Calculated properties

Compound	Symmetry	Case	experiment	Method	Result
CsBrF	I4/mmm	-	-	r2SCAN	crystal density 4.16 g/cc; decomposition energy (negative if stable) -18 meV atom⁻¹; cohesive energy per atom 2.93 eV per atom
Ba4Fe4O9	Cmmm, no. 65	-	-	r2SCAN+U	largest atomic magnetic moment 3.90 μ_B; saturation magnetisation μ_0M_s 0.00 T; energy gain of the FM state over the most stable alternative spin configuration -177 meV per magnetic atom
V2O3(OH)	Pm, no. 6	-	-	r2SCAN+U	V/N 9 A^3/atom
CsP	P2_12_12_1, no. 19	-	-	r2SCAN+rVV10	V/N 34 A^3/atom
D023 MgAg3	I4/mmm	-	MgAg3 (Pm-3m): volume 17.34 Å³/atom (diffraction)	r2SCAN	V/N 17 A^3/atom
RbK3S2	Pn-3m, no. 224	-	-	an optimally tuned hybrid with spin-orbit coupling	calculated E_gap 4.6 eV
MnIr3Ga2	P4/mmm, no. 123	-	-	r2SCAN	V/N 14 A^3/atom
WNiP	P-62m, no. 189	compare: mixture	-	RPBE against the same mixture	RPBE energy relative to the mixture of competing phases 47 meV atom⁻¹
YCr3B4S12	R32, no. 155	-	-	PBE	ΔH_f -0.6 eV per atom
Rb3As7	Cc, no. 9	-	-	r2SCAN+rVV10	crystal density 3.93 g/cc; cohesive energy per atom 2.82 eV per atom
ScMn2Ni3Sb3	Imm2, no. 44	-	-	r2SCAN	V/N 18 A^3/atom
La2GeI2	R-3m, no. 166	-	-	G₀W₀@r2SCAN	lowest direct E_g^QP (G0W0 from r2SCAN) 0.85 eV; direct QP gap minus fundamental QP gap (G_0W_0 from r2SCAN) 0.05 eV
double perovskite Sr2InTaO6	-	-	volume 13.35 Å³/atom (diffraction)	r2SCAN	V/N 13 A^3/atom
InAlN2	I-42d, no. 122	-	-	r2SCAN	high-frequency dielectric constant ε_∞ (r2SCAN) 5.57
Ra3In2O5Cl2	I4/mmm, no. 139	-	-	r2SCAN+rVV10	ΔH_f -2.5 eV per atom
YZr5Pb2Se	Amm2	-	-	r2SCAN	V/N 23 A^3/atom
K7NaBaCu	P-3m1	-	-	r2SCAN	V/N 63 A^3/atom
NiTi4BN4	P4/nmm, no. 129	-	-	r2SCAN	V/N 9 A^3/atom
TlHoTe2	R-3m	-	-	PBE	V/N 35 A^3/atom
LaSeI	P2_1/c, no. 14	-	-	PBE	V/N 35 A^3/atom
KSbTe2	C2/c, no. 15	-	-	r2SCANh	calculated smallest direct gap 1.66 eV; crystal density 4.23 g/cc
LiMnCoSi	F-43m, no. 216	-	-	PBE	ΔH_f -0.3 eV per atom
SrPtSn	Pnma, no. 62	-	-	r2SCAN	ΔH_f -0.9 eV per atom
CeSi2	Cmcm, no. 63	-	-	r2SCAN	V/N 22 A^3/atom
Cs2HgAsBr6	Fm-3m, no. 225	-	-	r2SCAN+rVV10	magnetic moment 0.0 μB per atom
Li3Ca3AsP2	P-62m	-	-	r2SCAN	magnetic moment 0.0 μB per atom
Li3WO3F3	I4/mmm, no. 139	-	-	r2SCAN+rVV10	V/N 10 A^3/atom
CsCl-type PdIn	-	-	-	r2SCAN	V/N 17 A^3/atom
Ca5SiAs2	Ama2, no. 40	-	-	r2SCAN	magnetic moment 0.0 μB per atom
LaNiIn2	Cmcm	-	-	r2SCAN	ΔH_f -0.5 eV per atom
CrVO3(OH)	Pm, no. 6	-	-	r2SCAN+U	ΔH_f -2.1 eV per atom
AuGaO2	P63/mmc	-	-	HSE06	ΔH_f -1.2 eV per atom